Simulation summary

1. monoclinic InSe4V (P2_1/c, no. 14), -0.5% uniaxial strain along [010]: MACE-MPA-0 (machine-learned potential) atomic volume 22 A^3/atom
2. tetragonal La3N3O4Ti2 (I-4m2, no. 119): DFT (PBE) computed smallest valence-to-conduction band gap at the same k-point 1.015 eV
3. CsKMnF6 (F-43m): MACE-MPA-0 (machine-learned potential) longitudinal wave velocity of the polycrystalline aggregate 3.835 km s⁻¹, vt (polycrystal) 2.052 km s⁻¹, Debye temperature derived from elastic moduli 256.2 K
4. rhombohedral Al2LaLuO6 (R32, no. 155), on the lattice of LaScAl2O6: DFT (PBE) mean nearest-neighbor separation 1.983 Å
5. InGa3Se2S2 (P3m1), +3% uniaxial strain along [1-100]: PBE+D3(BJ) lowest optical-branch frequency at the BZ center (negative for an imaginary mode) 18.50 1/cm
6. monoclinic ordered Mg0.25Cd0.5Zn0.25O (Cm, no. 8), -1.5% uniaxial strain along [100]: DFT (r2SCAN) computed smallest valence-to-conduction band gap at the same k-point 0.874 eV
7. cubic CdF3Li (Pm-3m, no. 221): DFT (PBE) average electron effective mass 0.51 m0
8. tetragonal calcium dichloride: GLLB-SC computed smallest valence-to-conduction band gap at the same k-point 9.575 eV [lab value: CaCl2 (Pnnm): band gap 10.5 eV (single crystal, XPS and quantum yield)]
9. rhombohedral AlTa (R-3m, no. 166): DFT-LDA electronic DOS in a window of about ±0.2 eV centered on the Fermi energy 0.617 states/eV per atom, average vF 5.019 10⁵ m/s
10. tetragonal HfN3TiV (I4mm, no. 107), -0.5% biaxial strain in the (001) plane: optB88-vdW electronic DOS in a window of about ±0.2 eV centered on the Fermi energy 0.493 states/eV per atom
11. trigonal MnPSbV (P3m1, no. 156), at 2 GPa: MACE-MPA-0 (machine-learned potential) atomic volume 16 A^3/atom
12. rhombohedral CSiTi2 (R-3m, no. 166), +1.5% biaxial strain in the (10-10) plane: DFT (PBE) electronic DOS in a window of about ±0.2 eV centered on the Fermi energy 0.522 states/eV per atom, average vF 3.746 10⁵ m/s, ΔE vs. the undeformed cell 5.747 meV per atom, mean in-plane stress (negative in compression) 4.618 GPa
13. Li2MgNb2O7 (I4/mmm): DFT (PBE) average electron effective mass 0.44 m0
14. pyrite platinum diphosphide: DFT (PBEsol) static εr 22
15. YAl3O6 (R3), +2.4% uniaxial strain along [0001], other dimensions held: HSE06@PBE computed Eg 6.9 eV
16. hexagonal ClNZr2 (P-6m2, no. 187), +2.4% biaxial strain in the (0001) plane: DFT (PBE) computed Eg 0.0 eV
17. hexagonal dirubidium telluride (P6_3/mmc, no. 194), at 3 GPa: DFT-LDA (remark: without LO-TO splitting) top zone-centre optical mode 137 1/cm
18. B2 rubidium fluoride: PBE+D3(BJ) computed smallest valence-to-conduction band gap at the same k-point 5.861 eV [lab value: RbF (Fm-3m): band gap 10.3 eV]
19. cubic ordered In0.75Ga0.25Sb (P-43m, no. 215): DFT (PBEsol) (remark: doubtful) Vickers hardness (empirical model) 2.878 GPa, longitudinal wave velocity of the polycrystalline aggregate 3.525 km s⁻¹, vt (polycrystal) 1.833 km s⁻¹, Debye temperature derived from elastic moduli 190.4 K
20. SnO, sheet, +1% uniaxial strain along a shortest lattice vector: WC IP 5.3 eV
21. trigonal C2SiTa (P3m1, no. 156): DFT (PBEsol) E_form 0.1 eV per atom
22. tetragonal ordered Ga0.5Al0.5P (P-4m2, no. 115): DFT (r2SCAN) atomic volume 20 A^3/atom
23. HfSnTe2Se2 (C2): PW91 E_form -0.5 eV per atom
24. rhombohedral Al4NiRhRu2 (R-3m, no. 166): PET-OMat-S (machine-learned potential) Hill shear modulus 109.2 GPa, Hill Young's modulus EH 274.2 GPa, second-order elastic constant C11 335.7 GPa, second-order elastic constant C12 113.6 GPa, second-order elastic constant C13 109.1 GPa, second-order elastic constant C33 343.6 GPa
25. Sn2PbSi2 (R3m): DFT (r2SCAN) atomic volume 30 A^3/atom
26. rhombohedral C5Ge2Si6Ta (R3m, no. 160): SevenNet-0 (machine-learned potential) (remark: doubtful: it includes the strain energy of another functional's geometry) E_form 0.0 eV per atom
27. monoclinic GeO6Si2 (C2, no. 5), -3% biaxial strain in the (001) plane: PBE+D3 average electron effective mass 0.52 m0
28. SrPbNb2O6 (P4/mmm): DFT (PBEsol) lowest optical-branch frequency at the BZ center (negative for an imaginary mode) -35.81 1/cm
29. Cs2O (R-3m), +3% shear strain between [0001] and [1-100]: PBE0@PBE computed Eg 2.5 eV [lab value: unstrained Cs2O (R-3m): band gap 2.0 eV (approximate)]
30. AlInN2 (R3m), +1% biaxial strain in the (0001) plane: PET-OMAD-S (machine-learned potential) ΔE vs. the undeformed cell 2.478 meV per atom, mean in-plane stress (negative in compression) 3.061 GPa
31. monoclinic ordered Sc0.5In0.25Al0.25N (P2/m, no. 10), +1.5% uniaxial strain along [001]: DFT-LDA average electron effective mass 0.50 m0
32. rhombohedral AsLu3Se3 (R3m, no. 160): DFT (r2SCAN) E_form -1.7 eV per atom